CoPt2Pd (R-3m, rhombohedral), (11-20) slab, 6.8 Å thick layer / HSE06 / net moment 0.8 μB per atom
MnPt5P (P4/mmm, tetragonal) / r2SCAN / net moment 0.7 μB per atom [lab value: saturation moment per atom = 0.6414 μB (layered tetragonal, single crystal, in a saturating field, 2 K, magnetisation)]
RuNi5 (Amm2, orthorhombic) / r2SCAN / net moment 0.8 μB per atom
Ni3Fe (P4/nmm, tetragonal) / BLYP / net moment 1.1 μB per atom [lab value: Ni3Fe (Pm-3m): saturation moment per atom = 1.183 μB (magnetic induction)]